crystal & space group & system & theory & remark & result & lab value \\
\hline
Ga₄Ti₂Y & I4/mmm & - & r²SCAN & - & V/N 17.7 Å^3/atom & volume 17.65 Å³/atom (diffraction) \\
TiV3 & P4/nmm & - & revTPSS & - & volumetric mass density 5.94 g cm⁻³; DOS(E_F) 1.68 per eV per atom & - \\
CrFeTeO₆(100) surface & P4₂nm & - & r2SCAN+U & - & surface energy 1.43 J m-2 & - \\
HgCu₂SiTe₂S₂ & C2 & - & r²SCAN & - & V/N 23.3 Å^3/atom & - \\
Fe3Pd13 & P4/mmm & (114) surface & r²SCAN & - & E_vac − E_F 4.97 eV & - \\
α-Fe₂O₃ & - & - & r2SCAN+U & - & maximum local moment m_max 3.89 μ_B; net magnetization 0.00 T; energy of the lowest non-ferromagnetic order relative to the ferromagnetic state -253.8 meV per magnetic atom & ordered moment 4.9 μB (hematite, for Fe, bulk), saturation magnetisation 0.00276 T (hematite (α), weak parasitic ferromagnetism, approximate) \\
Ca3Au2Ge3 & Cmcm & - & r²SCAN & - & V/N 22.1 Å^3/atom & - \\
Ru₃MnSi₈ & C2/m & - & r²SCAN & - & ΔE_f -0.48 eV per atom & - \\
Ti₃CSb & Imma & - & r²SCAN & - & volumetric mass density 6.08 g cm⁻³; signed distance to the hull of all other phases (positive above) 77 meV per atom; cohesive energy per atom 5.54 eV per atom; DOS(E_F) 0.58 per eV per atom & - \\
ZnCu₂SiSe₂S₂ & C2 & - & the RPA on the bulk modulus (on r2SCAN's orbitals) & - & random phase approximation (RPA) bulk modulus B 81 GPa & - \\
Co₂YSi & Cmcm & - & r2SCAN+DMFT at 600 K with a fixed double counting & - & proportion of states on the magnetic ions at the poorer edge of the DMFT band gap, defined as 0 if the gap is absent or set by a broad band 0.00 % & - \\
BiSb₃S₆ & P2₁/m & - & HSE & - & calculated smallest direct gap 1.82 eV; calculated E_g^SOC 1.54 eV & - \\
BiCuCa & F4̄3m & - & derived from the RPA on a second structure type (on r2SCAN's orbitals) & - & abs(ΔE_RPA) vs. the ZrBeSi-type phase 23 meV per atom & - \\
Ni₃Pr₂Ge₅ & Ibam & - & r2SCAN+DMFT at 600 K with a fixed double counting, paramagnetic & 4f levels left out; 4f moments left out & DMFT gap in the paramagnetic phase 0.0 eV; DMFT quasiparticle mass enhancement m*/m_b 1.12; DMFT-calculated electronic heat capacity coefficient per f.u. 7.6 mJ/(mol K²); largest single-axis instantaneous local moment from dynamical mean-field theory 0.99 μ_B; max. long-lived local moment m_z (DMFT, PM phase) 0.05 μ_B & - \\
Ba2CuS3 & Immm & - & r²SCAN & - & V/N 27.2 Å^3/atom & - \\
barium monoferrite (Fe₂BaS₄) & - & - & r²SCAN & - & shear modulus μ 17 GPa; Young's modulus E 42 GPa & - \\
Co₃MnB₄ & Pm & - & r²SCAN & - & total magnetic moment per atom 0.28 μ_B/atom & Co0.75Mn0.25B (alloy, Pnma): saturation moment per atom 0.2646 μB (VSM) \\
ZrGe2 & Cmcm & - & r²SCAN & - & shear modulus μ 80 GPa; Young's modulus E 194 GPa & - \\
BaPd2Sb2 & P4/nmm & - & r²SCAN & - & V/N 24.6 Å^3/atom & - \\
Co₂YGe₂ & I4/mmm & - & r²SCAN & - & bulk modulus 123 GPa & - \\
BiAuNa₂ & Cmcm & start: r²SCAN & G₀W₀@r2SCAN & - & G0W0-corrected r2SCAN minimum direct band gap 0.85 eV; G₀W₀/r²SCAN gap difference E_g(direct) − E_g(fundamental) 0.03 eV & - \\
Ge3Se4 & P212121 & - & HSE & - & calculated band gap E_g 1.83 eV & - \\
Zr3Ta2C5 & R-3m & - & r²SCAN & - & γ at τ_max 18 %; (001)[100] ideal shear strength 30.3 GPa & - \\
Sn₄Mn₄La₃(121) surface & Immm & - & r²SCAN & - & surface energy 0.91 J m-2 & - \\